DFT results

| compound | space group | case | functional | remark | net magnetic moment [μB/atom] | experiment |
|---|---|---|---|---|---|---|
| Rb4RuO4 | C2/m | - | r2SCAN | - | 0.22 | - |
| cubic Mn8 N1 | Fm-3m, No. 225 | - | r2SCAN | - | 3.20 | - |
| Fe3GaGe2 | Cmmm | - | r²SCAN+rVV10 | - | 0.99 | - |
| tetragonal Fe1 In3 | P4_2/mnm, No. 136 | in the unit cell of RuIn3 | HISS | - | 0.67 | - |
| CoNi2Ga | P4/mmm | -2% uniaxial strain along [001] | OFR2 | - | 0.51 | - |
| tetragonal Mg2 Mn2 Se1 Te3 | P-4m2, No. 115 | in the unit cell of Mg2Zn2SeTe3 | HSE06 | - | 1.25 | - |
| tetragonal rutile VO2 | - | (110) biaxial strain, ε = +1.5% | HSE06 | - | 0.33 | - |
| corundum-type V2O3 | R-3c, No. 167 | +2.4% [0001] uniaxial strain | SOGGA11 | - | 0.46 | - |
| tetragonal As1 Co2 Si1 Y1 | I4mm, No. 107 | in the unit cell of YCo2SiP | mBEEF | - | 0.25 | - |
| SrCuO6I | P312 | - | HSE06 | doubtful: two programs disagree under PBEsol | 0.22 | - |
| cubic Mo1 Nb1 Ni1 Ta1 | F-43m, No. 216 | in the unit cell of TaNbMoRh | r2SCAN | - | 0.26 | - |
| rhombohedral Ni3 Pt1 | R-3m, No. 166 | strained +3% in shear between [1-100] and [0001] | HSE06 | doubtful: the cell isn't fully relaxed | 0.77 | unstrained Ni0.75Pt0.25 (alloy): saturation moment per atom 0.44 μB |
| cubic perovskite SrFeO3 | Pm-3m | -3% biaxial strain in the (110) plane | LDA+SOC | - | 0.67 | unstrained SrFeO3 (Pm-3m): saturation moment per atom 0.7 μB (in a saturating field, 4 K, pulsed-field magnetization along [111]) |
| cubic Ir1 Ni7 | Fm-3m, No. 225 | - | PBEsol | - | 0.53 | - |
| MgMnSn | P4/nmm | - | PBEsol | - | 0.80 | - |
| Co2FeSi | Fm-3m | -3.6% uniaxial strain along [001] | r2SCAN | - | 1.49 | unstrained Co2FeSi (Fm-3m): saturation moment per atom 1.49 μB |
| B2 ZnMn | Pm-3m, No. 221 | - | PBEsol | - | 1.39 | - |
| tetragonal Ba1 La1 O4 Ru1 | I4mm, No. 107 | - | PBEsol | - | 0.06 | - |
| CrIr2 | C2/m | - | r2SCAN | - | 0.00 | - |
| trigonal Mo1 N4 Ti1 Zr2 | P3m1, No. 156 | - | BLYP | - | 0.00 | - |
| AcCuF6 | C2/m | at 7.5 GPa | SCAN+rVV10 | - | 0.00 | - |
| MnHgS2 | Pmc21 | - | HSE06 | not the ground state | 1.25 | - |
| Ni3In | P63/mmc | -2.4% uniaxial strain along [1-100] | HLE17 | - | 0.04 | - |
| monoclinic Cr1 Li3 Mo2 O6 | C2/m, No. 12 | - | PBEsol+SOC | not the ground state | 0.15 | - |
| rhombohedral Hf2 Ir1 Mn3 | R-3m, No. 166 | (11-20) biaxial strain, ε = -1% | r2SCAN | not the ground state | 1.27 | - |
| monoclinic Co1 Ir2 Ni1 | C2/m, No. 12 | - | HSE06 | - | 1.08 | - |
| tetragonal Al1 Ni7 | I4/mmm, No. 139 | - | PBEsol+SOC | - | 0.31 | - |
| CoCuAl2 | Fm-3m | on the lattice of IrCuAl2 | HSE06 | doubtful | 0.40 | - |
| cubic Co1 Mn1 Rh1 Si1 | F-43m, No. 216 | - | OFR2 | - | 1.25 | - |
| FeCo2Ge | P4/mmm | - | HSE06 | - | 1.50 | FeCo2Ge (full-Heusler, Fm-3m): saturation moment per atom 1.425 μB |
| monoclinic Al2 B4 Cr1 Mn3 | Cm, No. 8 | - | LDA | - | 0.00 | - |
| cubic Ag1 Ru1 V1 Zn1 | F-43m, No. 216 | - | PBEsol | - | 0.24 | - |